trigonal Ge₇C₉ (P3m1, No. 156) by DFT-HSE06 → computed band gap 0.24 eV
hexagonal diamond Si by GW (G0W0@r2SCAN) → computed band gap 1.04 eV; vs experimental value: band gap = 1.2 eV (4-layer polytype, optical transmission)
MgPtP (P-6m2), on the lattice of MgNiP by DFT (LDA) → computed band gap 0.00 eV
monoclinic PbCdSn₂Se₄ (P2/m, No. 10), -0.75% [100] uniaxial strain by r2SCAN+SOC → computed band gap 0.00 eV